TbZrSb (I4/mmm): calculated and measured properties

### Lattice constant c
| source | value | notes |
|---|---|---|
| measured | 16.38 Å | powder X-ray diffraction |
| GGA-PBEsol | 16.51 Å | calculated |

### Lattice constant a
| source | value | notes |
|---|---|---|
| measured | 4.251 Å | powder X-ray diffraction |
| GGA-PBEsol | 4.227 Å | calculated |